Computed values

LiHC2O2 in P-1, triclinic; r2SCAN+rVV10; volume: 9.5 A^3/atom; vs measured: volume 9.79 Å³/atom (120 K, diffraction)
Ti2Zn2In in Cmmm, orthorhombic; r2SCAN; density ρ: 6.85 g/cm^3; energy relative to competing phases: 41 meV/atom; atomization energy per atom: 3.18 eV per atom; D(E_F): 0.41 per eV per atom
Ba4P2O in Pbca, orthorhombic, NSP calculation; r2SCAN; volume: 32.0 A^3/atom
trinickel boride (Ni3B) in Pnma, orthorhombic, (301)-oriented surface, NSP calculation; r2SCAN; work function Φ: 5.00 eV
(0001) TlNbSe2 surface in P-6m2, hexagonal; r2SCAN; work function Φ: 2.83 eV
Cs4Pd(PO4)2 in P-1, triclinic; HSE06; computed E_g: 4.08 eV
Sc2TiN3 in I4/mmm, (110) surface; r2SCAN; specific surface energy: 1.32 J m-2
Co5Al4Si in P4/mmm, tetragonal; r2SCAN (remark: the magnetic order is undecided); maximum atomic magnetic moment μ_max: 0.73 Bohr magnetons; spontaneous magnetization: 0.18 T; absolute DOS spin polarization at E_F: 60 %; energy by which FM order is favored over the best competing order: 1 meV per magnetic atom
InGa7O12 in P-1, triclinic; r2SCANh; magnetic moment per atom: 0.00 μB per atom
BeAl2SiN4 in I-42m, tetragonal; derived from diffusion Monte Carlo on cohesion (with LDA's fixed nodes) and from the RPA on formation and cohesion (on r2SCAN's orbitals); RPA underestimation of the cohesive energy: 0.23 eV per atom
Y2MgSe4 in Fd-3m, cubic; r2SCAN; volume: 28.1 A^3/atom
CePd2Al2 in P4/nmm, tetragonal; r2SCAN (remark: the magnetic order is undecided); maximum atomic magnetic moment μ_max: 1.01 Bohr magnetons; spontaneous magnetization: 0.15 T; absolute DOS spin polarization at E_F: 6 %; energy by which FM order is favored over the best competing order: 0.0 meV per magnetic atom
Ba2LuInO5 in Ima2, orthorhombic, NSP calculation; r2SCAN+U; computed minimum direct energy gap: 1.84 eV
ScSbS4 in P-1, triclinic; r2SCAN+rVV10 (remark: the crystal is unstable); S release energy relative to solid S: -1.01 eV per S atom
BaCdS2 in Pmc21; HSE06; computed minimum direct energy gap: 2.36 eV; computed E_g (with SOC): 2.34 eV
Cu2Al2TeS3 in C2, monoclinic; r2SCAN; magnetic moment per atom: 0.00 μB per atom
Sr4N2IBr in R-3m, rhombohedral; diffusion Monte Carlo on cohesion (with LDA's fixed nodes); cohesive energy E_coh from diffusion quantum Monte Carlo: 3.79 eV per atom
SrCaH4 in P21/m; r2SCAN; bulk modulus: 43 GPa
BaSrY4O8 in Pmc21, orthorhombic; r2SCAN; density ρ: 5.56 g/cm^3; energy relative to competing phases: 4 meV/atom; atomization energy per atom: 6.68 eV per atom
(101) LaPdPtGa2 surface in P4/nmm, tetragonal; r2SCAN; work function Φ: 3.18 eV
LaGaSe2 in Pm, monoclinic; r2SCAN+rVV10; bulk modulus: 65 GPa
Cu6FeO8 in Fm-3m, cubic; r2SCAN+U+rVV10; volume: 12.3 A^3/atom
barium calcium tungstate (Ba2CaWO6) in I4/m, tetragonal; r2SCAN; density ρ: 6.66 g/cm^3; energy relative to competing phases: -69 meV/atom; atomization energy per atom: 6.19 eV per atom
Ca2NbO4 in Pbam; r2SCANh; maximum atomic magnetic moment μ_max: 0.43 Bohr magnetons; spontaneous magnetization: 0.00 T; energy by which FM order is favored over the best competing order: -20 meV per magnetic atom